{"compound": "Mn6Ga2CN", "space_group": "P4/mmm", "method": "rSCAN", "density of states within about 0.2 eV of the Fermi level [states/eV per atom]": 0.552, "spin polarisation near the Fermi level [%]": -42.66, "largest spin moment on one atom [μB]": 3.028}
{"compound": "RuWO5", "space_group": "I4mm", "system": "on the lattice of SnWO5", "method": "PBEsol", "remark": "doubtful", "largest spin moment on one atom [μB]": 1.520}
{"compound": "SiO2", "space_group": "Cmcm", "system": "+1% biaxial strain in the (100) plane", "method": "PET-OMAD-S (machine-learned potential)", "energy relative to the unstrained cell [meV/atom]": 0.779, "mean in-plane stress, positive in tension [GPa]": 0.755}
{"compound": "GeSi5N8", "space_group": "I-4", "system": "-2% biaxial strain in the (110) plane", "method": "PBEsol", "remark": "doubtful", "hole mass (harmonic mean over directions) [m_e]": 1.288}
{"compound": "Sc2GaAlN4", "space_group": "P3m1", "system": "+0.8% biaxial strain in the (0001) plane", "method": "PBE", "calculated smallest direct gap [eV]": 2.698}
{"compound": "Sr2AlMnO5F", "space_group": "Pmmm, orthorhombic", "method": "PBE", "remark": "not the ground state; doubtful", "density of states within about 0.2 eV of the Fermi level [states/eV per atom]": 0.076, "spin polarisation near the Fermi level [%]": 71.96}
{"compound": "W3SnS6Se2", "space_group": "Pm, monoclinic", "system": "+1% biaxial strain in the (001) plane", "method": "rev-vdW-DF2", "density of states within about 0.4 eV of the Fermi level [states/eV per atom]": 0.183}
{"compound": "ZnSiO3", "space_group": "Cm, monoclinic", "experiment": "ZnSiO3 (C2/c): volume 11.05 Å³/atom (diffraction)", "method": "rigid-ion Morse (force field)", "remark": "doubtful: it relaxed to a cell whose proportions differ from the given one's by over 8%", "volume [Å³/atom]": 10.0}
{"compound": "ScAl4BN6", "space_group": "P3m1", "method": "PBEsol", "mean electron mass [m_e]": 0.75}
{"compound": "ordered W0.5Mo0.5S2", "space_group": "P-6m2, hexagonal", "system": "-1.5% biaxial strain in the (0001) plane", "method": "PBE+D3(BJ)", "hole mass (harmonic mean over directions) [m_e]": 0.752, "energy relative to the unstrained cell [meV/atom]": 7.668, "mean in-plane stress, positive in tension [GPa]": -4.656}
{"compound": "Ru2Ga", "space_group": "Cmmm, orthorhombic", "method": "LAK", "remark": "doubtful: it includes the strain energy of another functional's geometry", "energy of formation [eV/atom]": 0.12}
{"compound": "ordered Hf0.8Zr0.2N", "space_group": "I4/m, tetragonal", "system": "-0.8% biaxial strain in the (001) plane", "method": "PET-OMAD-S (machine-learned potential)", "energy relative to the unstrained cell [meV/atom]": 3.088, "mean in-plane stress, positive in tension [GPa]": -5.450}
{"compound": "t-HfO2", "system": "-1.2% uniaxial strain along [001]", "experiment": "unstrained HfO2 (P21/c): volume 11.53 Å³/atom (diffraction)", "method": "AM05", "volume [Å³/atom]": 10.8}
{"compound": "TaTiSi4", "space_group": "Amm2, orthorhombic", "system": "on the lattice of ZrTiSi4", "method": "PBEsol", "density of states within about 0.2 eV of the Fermi level [states/eV per atom]": 0.482}
{"compound": "EuCo2Al9", "space_group": "P6/mmm, hexagonal", "method": "r2SCAN", "density of states within about 0.4 eV of the Fermi level [states/eV per atom]": 0.441, "spin polarisation near the Fermi level [%]": 61.61, "largest spin moment on one atom [μB]": 6.566}
{"compound": "Ge3N4", "space_group": "I-43d, cubic", "experiment": "Ge3N4 (phase not stated): formation enthalpy -15.7 kcal/mol (298 K)", "method": "PBEsol", "energy of formation [eV/atom]": -0.18}
{"compound": "ordered SnS0.5Se1.5", "space_group": "P-3m1, trigonal", "system": "at 0.5 GPa", "method": "PBE+D3", "mean electron mass [m_e]": 0.31}
{"compound": "Hg2PH", "space_group": "R3m", "method": "PBEsol", "volume [Å³/atom]": 19.9}
{"compound": "WO3", "space_group": "P4/nmm", "system": "+1.5% shear strain between [001] and [110]", "method": "PBE", "energy relative to the unstrained cell [meV/atom]": 0.569, "shear stress [GPa]": 0.852}
{"compound": "ordered Hf0.25Zr0.25Ti0.5S2", "space_group": "P3m1, trigonal", "system": "+1.5% biaxial strain in the (0001) plane", "method": "PET-MAD-S 1.6+D3(BJ) (machine-learned potential)", "volume [Å³/atom]": 21.3}
{"compound": "R-Nb2O5", "system": "-1% uniaxial strain along [100]", "experiment": "unstrained Nb2O5 (phase not stated): electron mass 3 m_e (density-of-states)", "method": "PBEsol", "mean electron mass [m_e]": 0.62}
{"compound": "WMo3", "space_group": "R-3m", "system": "-2.4% uniaxial strain along [1-100]", "method": "EAM (force field)", "energy relative to the unstrained cell [meV/atom]": 10.06, "uniaxial stress, positive in tension [GPa]": -8.620}
{"compound": "VMnZn6", "space_group": "P4/mmm, tetragonal", "method": "AM05", "remark": "doubtful", "net moment [μB/atom]": 0.21}
{"compound": "CsMnTlO3", "space_group": "Cmcm, orthorhombic", "method": "PBE+U", "calculated gap between filled and empty bands at the mesh's k-points, which can be wider than the band gap (0 if under 0.1 eV) [eV]": 1.13}
{"compound": "NaMnBi", "space_group": "P4/nmm", "system": "-1.5% biaxial strain in the (110) plane", "method": "r2SCAN", "remark": "doubtful", "shortest distance from Na to its first shell of neighbours [Å]": 3.238, "longest distance from Na to its first shell of neighbours [Å]": 3.413}
{"compound": "C3Si5", "space_group": "Amm2, orthorhombic", "method": "PBE", "remark": "doubtful: it includes the strain energy of another functional's geometry", "energy of formation [eV/atom]": 0.51}
{"compound": "CaAuAs", "space_group": "P63/mmc, hexagonal", "method": "PBEsol", "lowest optical phonon at the zone centre (negative if imaginary) [cm⁻¹]": -35.71}
{"compound": "MgO", "space_group": "Fm-3m", "system": "+0.8% biaxial strain in the (111) plane", "experiment": "unstrained MgO (rock-salt, Fm-3m): band gap 7.8 eV (approximate)", "method": "HSE06@PBE", "calculated band gap [eV]": 6.06}
{"compound": "MgSnBi2", "space_group": "R3m, rhombohedral", "method": "PET-MAD-S 1.6 (machine-learned potential)", "bulk modulus [GPa]": 29}
{"compound": "ordered ReS1.25Te0.75", "space_group": "Pm, monoclinic", "method": "PBE+D3(BJ)", "energy of formation [eV/atom]": -0.23}
{"compound": "ordered BaZr0.5Ti0.5O3", "space_group": "P4mm, tetragonal", "system": "+2% uniaxial strain along [100]", "method": "rigid-ion Morse (force field)", "remark": "doubtful; without LO-TO splitting", "top optical phonon [cm-1]": 883}
{"compound": "cubic perovskite PbZrO3", "system": "started as Pmmm", "method": "PBEsol", "remark": "doubtful: it includes the strain energy of another functional's geometry", "energy relative to the I4/m structure [meV/atom]": -11.20}